DFT results

Crystal	Space group	expt.	Theory	Result
double perovskite Ba2ScNbO6	-	-	HSE06 hybrid DFT	computed lowest direct bandgap 4.23 eV; computed band gap in the presence of spin-orbit coupling 4.20 eV
Sr3SnSeS3	R3m	-	HSE06 hybrid DFT	computed lowest direct bandgap 1.70 eV; computed band gap in the presence of spin-orbit coupling 1.59 eV
Ga2Al4CrV4SiO24	P1	-	HSE06 hybrid DFT	computed lowest direct bandgap 3.06 eV
ZnSn(BO3)2	R-3	-	HSE06 hybrid DFT	computed lowest direct bandgap 5.53 eV; computed band gap in the presence of spin-orbit coupling 5.13 eV
Re4As6S3	R3m	-	HSE06 hybrid DFT	computed lowest direct bandgap 0.48 eV
RbScO2	P6_3/mmc	-	r²SCAN+rVV10	computed lowest direct bandgap 4.42 eV
LiCd4Zn6InS12	P2/m	-	HSE06 hybrid DFT	computed lowest direct bandgap 2.42 eV; computed band gap in the presence of spin-orbit coupling 2.42 eV
Na3GaAs2	Ibam	-	HSE06 hybrid DFT	computed lowest direct bandgap 1.40 eV; computed band gap in the presence of spin-orbit coupling 1.34 eV
Mg5Sb4O15	P1	-	HSE06 hybrid DFT	computed lowest direct bandgap 2.94 eV
sinhalite (MgAlO(BO3))	-	-	HSE06 hybrid DFT	computed lowest direct bandgap 6.46 eV
Ba2Pa2O7	Fd-3m	-	HSE06 hybrid DFT	computed lowest direct bandgap 2.72 eV
LaAlI6	P-1	-	HSE06 hybrid DFT	computed lowest direct bandgap 3.86 eV
chalcopyrite BeCN2	I-42d	-	r²SCAN+rVV10	computed lowest direct bandgap 4.31 eV
Be6BCl3F12	R3m	-	HSE06 hybrid DFT	computed lowest direct bandgap 6.49 eV
Li2IrO3	C2/c	Li2IrO3 (C2/m): band gap 0.34 eV (optical conductivity onset)	HSE06 hybrid DFT	computed lowest direct bandgap 1.72 eV; computed band gap in the presence of spin-orbit coupling 1.55 eV
Fe2W2MoO12	Pbcn	-	r²SCANh	computed lowest direct bandgap 3.57 eV; density ρ 4.53 g cm⁻³; E_hull (compound itself excluded from the hull) 18 meV atom⁻¹
CdZn3S4	I-42m	Cd0.25Zn0.75S (alloy, P63mc): band gap 3.2 eV (film, optical absorption)	HSE06 hybrid DFT	computed lowest direct bandgap 2.99 eV; computed band gap in the presence of spin-orbit coupling 2.97 eV
Ag2CdSiS4	I-42m	Ag2CdSiS4 (Pmn21): band gap 2.56 eV (powder, diffuse reflectance)	HSE06 hybrid DFT	computed lowest direct bandgap 2.25 eV; computed band gap in the presence of spin-orbit coupling 2.10 eV
Zn2Be2TeSe3	Pc	-	HSE06 hybrid DFT	computed lowest direct bandgap 3.20 eV; computed band gap in the presence of spin-orbit coupling 3.01 eV
GaSiCN	Pmc21	-	r2SCAN meta-GGA	computed lowest direct bandgap 3.68 eV
Tl2SrTe2	P4/nmm	-	HSE06 hybrid DFT	computed lowest direct bandgap 0.86 eV; computed band gap in the presence of spin-orbit coupling 0.25 eV
Y2Ni2O7	P-1	-	HSE06 hybrid DFT	computed lowest direct bandgap 0.88 eV
Mg3Se2S	Cc	-	HSEsol	computed lowest direct bandgap 3.74 eV; computed band gap in the presence of spin-orbit coupling 3.65 eV; density ρ 2.95 g cm⁻³; E_hull (compound itself excluded from the hull) 45 meV atom⁻¹
NaLi2SF	P3m1	-	HSE06 hybrid DFT	computed lowest direct bandgap 4.13 eV
pyrochlore Y2Hf2O7	-	-	HSE06 hybrid DFT	computed lowest direct bandgap 4.80 eV
Ti3Te2O12	P312	-	HSE06 hybrid DFT	computed lowest direct bandgap 3.75 eV; computed band gap in the presence of spin-orbit coupling 3.72 eV
chalcopyrite CdSiAs2	-	band gap 1.6 eV, band gap 1.55 eV (chalcopyrite, 298 K, direct)	SCAN	computed lowest direct bandgap 1.00 eV; computed band gap in the presence of spin-orbit coupling 0.96 eV
Li2ZrN2	P-3m1	-	HSE06 hybrid DFT	computed lowest direct bandgap 3.55 eV; computed band gap in the presence of spin-orbit coupling 2.76 eV
InGeF7	P2_1	-	HSE06 hybrid DFT	computed lowest direct bandgap 5.75 eV; computed band gap in the presence of spin-orbit coupling 5.75 eV
Nb2Mo2O11	P21/c	-	HSE06 hybrid DFT	computed lowest direct bandgap 3.23 eV
CdAs4	P2_1/c	-	HSE06 hybrid DFT	computed lowest direct bandgap 0.52 eV; computed band gap in the presence of spin-orbit coupling 0.29 eV
La2Hf2O7 pyrochlore	-	density 7.84 g/cm³ (pyrochlore)	HSE06 hybrid DFT	computed lowest direct bandgap 5.95 eV; density ρ 7.95 g cm⁻³; E_hull (compound itself excluded from the hull) -66 meV atom⁻¹